Lattice constant c, by material and method

### NbOBr3 (P-421m)
| source | value | notes |
|---|---|---|
| r2SCAN+D3(BJ) | 3.893 Å | calculated |
| HSE06+D3 | 3.909 Å | calculated |
| lab | 3.953 Å | X-ray diffraction |

### V3S4 (P63/m)
| source | value | notes |
|---|---|---|
| r2SCAN | 3.235 Å | calculated |
| lab | 3.297 Å | 170 K, diffraction |
| lab | 3.297 Å | 100 K, diffraction |
| lab | 3.304 Å | 295 K, diffraction |

### berlinite AlPO4
| source | value | notes |
|---|---|---|
| PBE | 11.17 Å | calculated |
| lab | 10.97 Å | berlinite, 298 K, X-ray diffraction |
| lab | 10.94 Å | berlinite (alpha) |

### BaCd2Sb2 (P-3m1)
| source | value | notes |
|---|---|---|
| PBE | 8.141 Å | calculated |
| r2SCAN | 8.15 Å | calculated |
| PBEsol | 7.976 Å | calculated |
| lab | 8.08 Å | single crystal, single-crystal X-ray diffraction |

### h-ZrRuP (P-62m)
| source | value | notes |
|---|---|---|
| PBE | 3.815 Å | calculated |
| PBEsol | 3.772 Å | calculated |
| r2SCAN | 3.806 Å | calculated |
| lab | 3.778 Å | Fe2P type, 298 K |

### PuNi3 (R-3m)
| source | value | notes |
|---|---|---|
| PBEsol | 23.9 Å | calculated |
| lab | 24.35 Å | diffraction |

### Sr2IrO4 (I4/mmm)
| source | value | notes |
|---|---|---|
| r2SCAN | 12.66 Å | calculated |
| PBEsol | 12.57 Å | calculated |
| PBE | 12.76 Å | calculated |
| lab | 12.92 Å | K2MgF4 type |

### PICl6 (P-421m)
| source | value | notes |
|---|---|---|
| HSE06+D3 | 5.658 Å | calculated |
| lab | 5.68 Å | crystal structure determination |

### SmB2C2 (P4/mbm)
| source | value | notes |
|---|---|---|
| PBEsol | 3.706 Å | calculated |
| lab | 3.696 Å | polycrystal, powder X-ray diffraction |

### trigonal FeGa2S4
| source | value | notes |
|---|---|---|
| rev-vdW-DF2 | 12.22 Å | calculated |
| rVV10 | 11.9 Å | calculated |
| lab | 12.056 Å | diffraction |

### Cs4SrSn3Se9 (R3)
| source | value | notes |
|---|---|---|
| r2SCAN | 9.815 Å | calculated |
| lab | 9.685 Å | 293 K, diffraction |

### NaBaPdH3 (P63/mmc)
| source | value | notes |
|---|---|---|
| PBE | 6.198 Å | calculated |
| lab | 6.061 Å | single crystal, 150 K, single-crystal X-ray diffraction |

### Li8SiO6 (P63cm)
| source | value | notes |
|---|---|---|
| PBEsol | 10.62 Å | calculated |
| LDA | 10.41 Å | calculated |
| lab | 10.626 Å | diffraction |

### BaZn2Sn2 (P4/nmm)
| source | value | notes |
|---|---|---|
| PBEsol | 11.07 Å | calculated |
| lab | 11.33 Å | powder X-ray diffraction |

### 2H-TaSe2
| source | value | notes |
|---|---|---|
| rVV10 | 13.07 Å | calculated |
| r2SCAN+D3(BJ) | 12.97 Å | calculated |
| lab | 12.74 Å | powder XRD |

### ScFe4P2 (P42/mnm)
| source | value | notes |
|---|---|---|
| PBE | 3.59 Å | calculated |
| r2SCAN | 3.523 Å | calculated |
| PBEsol | 3.518 Å | calculated |
| lab | 3.622 Å | Fe4ZrSi2 type |